{"formula": "monoclinic AuCuPd3(001)", "sg": "C2/c, monoclinic", "case": "8.9 Å film", "xc": "DFT-LDA", "electronic density of states near the Fermi level (within about 0.2 eV) [states/eV per atom]": 1.280}
{"formula": "chalcopyrite MgSiP2", "sg": "I-42d", "case": "Au substituting for Mg, 1 in 16", "xc": "r2SCAN meta-GGA", "unit-cell edge length a [Å]": 5.719, "unit cell dimension c [Å]": 10.16, "average nearest-neighbor distance at the 4-coordinate dopant site [Å]": 2.470, "relative variation of the volume per atom [%]": -0.427}
{"formula": "orthorhombic AgGaO2", "sg": "Pna21, orthorhombic", "case": "Cd_Ga defect, 1 in 8", "xc": "DD-r2SCANH", "calculated maximum gap around the Fermi energy [eV]": 1.117, "calculated HOMO-LUMO energy gap ΔEHL [eV]": 0.506, "total spin magnetic moment of the cell [μ_B]": 1, "highest spin moment of any atom [μ_B]": 0.298, "observed": "undoped AgGaO2 (Pna21): band gap 2.2 eV (powder)"}
{"formula": "monoclinic BiInPd2Sb", "sg": "C2/m, monoclinic", "xc": "r2SCAN meta-GGA", "ρ [g cm⁻³]": 9.612, "average nearest-neighbor distance ⟨dNN⟩ [Å]": 2.738, "unit-cell edge length a [Å]": 13.60, "lattice constant b [Å]": 4.379, "unit cell dimension c [Å]": 9.989, "interaxial angle β in the conventional cell [°]": 130.1}
{"formula": "MgCdZnO3", "sg": "C2/m", "case": "Ca substituting for Mg, 1 in 6", "xc": "PET-OMat-S (machine-learned potential)", "substitution energy [eV]": -0.74}
{"formula": "tetragonal In5IrZr", "sg": "P4/mmm, tetragonal", "case": "Y_Zr defect, 1 in 4", "xc": "HSE12s", "electronic density of states near the Fermi level (within about 0.4 eV) [states/eV per atom]": 0.334}
{"formula": "hexagonal Ag3Au3CaLa2", "sg": "P-62m, hexagonal", "xc": "HSE06 hybrid DFT", "volume [Å3/atom]": 24.5}
{"formula": "InGaAl8As8Sb2", "sg": "Pm", "xc": "DFT (PBEsol)", "conduction-band effective mass [m_e]": 0.08}
{"formula": "Sc4AgZn", "sg": "P4/mmm", "case": "(110) surface, 9.2 Å film", "xc": "r2SCAN+SOC", "surface energy σ [J m⁻²]": 1.16}
{"formula": "orthorhombic O5Sr2Zn3(010)", "sg": "Immm, orthorhombic", "case": "4.2 Å film", "xc": "r2SCAN meta-GGA", "ionisation energy [eV]": 4.98}
{"formula": "rhombohedral CoNiSi3Ta", "sg": "R3m, rhombohedral", "case": "Al_Si defect (next to 3 Co and 1 Ni), 1 in 12", "xc": "r2SCAN meta-GGA", "substitution energy [eV]": 0.50}
{"formula": "trigonal Ge2Pd6S", "sg": "P31m, trigonal", "xc": "r2SCAN meta-GGA", "electronic density of states near the Fermi level (within about 0.4 eV) [states/eV per atom]": 0.387}
{"formula": "Sc2TiB6", "sg": "P6/mmm", "case": "(10-10) surface, 9.3 Å film", "xc": "TM", "work function Φ [eV]": 3.63}
{"formula": "monoclinic ClPd3Pt3S11", "sg": "Cm, monoclinic", "case": "close pair", "xc": "r2SCAN+D3(BJ)", "unit-cell edge length a [Å]": 14.96, "lattice constant b [Å]": 10.54, "unit cell dimension c [Å]": 11.20, "closest separation of the Cl atom pair [Å]": 3.314}
{"formula": "β-FeLiO4P", "case": "Ga_Fe defect, 1 in 4", "xc": "HISS", "remark": "doubtful: the cell isn't fully relaxed", "calculated maximum gap around the Fermi energy [eV]": 1.723, "calculated HOMO-LUMO energy gap ΔEHL [eV]": 1.138, "total spin magnetic moment of the cell [μ_B]": 11, "highest spin moment of any atom [μ_B]": 3.526}
{"formula": "Fe2Co4CGe2", "sg": "I4/mmm", "case": "(101) surface, 12.4 Å film", "xc": "PET-OMat-S (machine-learned potential)", "surface energy σ [J m⁻²]": 1.62}